Calculations on Rh2InAl2 in P4mm with the learned potential PET-MAD, at its own relaxed structure and not DFT's yield a MLIP-relaxed volume of 15.61 A^3/atom, an E_f (MLIP energies, MLIP-relaxed geometries) of -0.881 eV atom⁻¹ and a ΔE_MLIP vs. competing phases (all phases MLIP-relaxed) of 54 meV/atom. Calculations on Mg3Zr5Ni2Cd2 in F-43m, no. 216 with the learned potential PET-OMATPES, at its own relaxed structure and not DFT's yield a MLIP-relaxed volume of 20.45 A^3/atom, an E_f (MLIP energies, MLIP-relaxed geometries) of -0.214 eV atom⁻¹ and a ΔE_MLIP vs. competing phases (all phases MLIP-relaxed) of 20 meV/atom. Calculations on BaAl2O4 in I-42d, no. 122 with the learned potential PET-MAD, at its own relaxed structure and not DFT's yield a MLIP-relaxed volume of 14.30 A^3/atom, an E_f (MLIP energies, MLIP-relaxed geometries) of -3.176 eV atom⁻¹ and a ΔE_MLIP vs. competing phases (all phases MLIP-relaxed) of 161 meV/atom. Experiment gives BaAl2O4 (P63) a formation enthalpy of -2327.6 kJ/mol (298 K). Experiment gives BaAl2O4 (P6322) a volume of 14.82 Å³/atom (diffraction). Calculations on Cs2Co3As4 in Ibam with the learned potential PET-OMATPES, at its own relaxed structure and not DFT's yield a MLIP-relaxed volume of 24.36 A^3/atom, an E_f (MLIP energies, MLIP-relaxed geometries) of -0.328 eV atom⁻¹ and a ΔE_MLIP vs. competing phases (all phases MLIP-relaxed) of 93 meV/atom. Calculations on ThMnRh4 in P-6m2 with the learned potential PET-OMATPES, at its own relaxed structure and not DFT's yield a MLIP-relaxed volume of 17.23 A^3/atom, an E_f (MLIP energies, MLIP-relaxed geometries) of -0.540 eV atom⁻¹ and a ΔE_MLIP vs. competing phases (all phases MLIP-relaxed) of 111 meV/atom. Calculations on Ba2CuTiO5 in P4/mmm, no. 123 with the learned potential PET-MAD, at its own relaxed structure and not DFT's yield a MLIP-relaxed volume of 13.86 A^3/atom, an E_f (MLIP energies, MLIP-relaxed geometries) of -2.671 eV atom⁻¹ and a ΔE_MLIP vs. competing phases (all phases MLIP-relaxed) of 69 meV/atom. Calculations on CeZrN3 in C2/m, no. 12 with the learned potential PET-OMATPES, at its own relaxed structure and not DFT's yield a MLIP-relaxed volume of 13.60 A^3/atom, an E_f (MLIP energies, MLIP-relaxed geometries) of -1.396 eV atom⁻¹ and a ΔE_MLIP vs. competing phases (all phases MLIP-relaxed) of 208 meV/atom. Calculations on Hf5Pd3B in P63/mcm, no. 193 with the learned potential PET-MAD, at its own relaxed structure and not DFT's yield a MLIP-relaxed volume of 17.53 A^3/atom, an E_f (MLIP energies, MLIP-relaxed geometries) of -0.585 eV atom⁻¹ and a ΔE_MLIP vs. competing phases (all phases MLIP-relaxed) of 85 meV/atom. Calculations on Ca2CrCl6 in P312, no. 149 with the learned potential PET-OMATPES, at its own relaxed structure and not DFT's yield a MLIP-relaxed volume of 37.65 A^3/atom, an E_f (MLIP energies, MLIP-relaxed geometries) of -2.180 eV atom⁻¹ and a ΔE_MLIP vs. competing phases (all phases MLIP-relaxed) of 129 meV/atom. With the learned potential PET-MAD, at its own relaxed structure and not DFT's, we obtain for KAg4F4 in P21/m a MLIP-relaxed volume of 17.14 A^3/atom, an E_f (MLIP energies, MLIP-relaxed geometries) of -1.458 eV atom⁻¹ and a ΔE_MLIP vs. competing phases (all phases MLIP-relaxed) of 4 meV/atom. Calculations on Sc2Ta2B5C in Cmcm, no. 63 with the learned potential PET-MAD, at its own relaxed structure and not DFT's yield a MLIP-relaxed volume of 10.50 A^3/atom, an E_f (MLIP energies, MLIP-relaxed geometries) of -0.846 eV atom⁻¹ and a ΔE_MLIP vs. competing phases (all phases MLIP-relaxed) of 68 meV/atom. With the learned potential PET-OMATPES, at its own relaxed structure and not DFT's, we obtain for MnInOsO6 in P-421m, no. 113 a MLIP-relaxed volume of 10.94 A^3/atom, an E_f (MLIP energies, MLIP-relaxed geometries) of -1.513 eV atom⁻¹ and a ΔE_MLIP vs. competing phases (all phases MLIP-relaxed) of 57 meV/atom.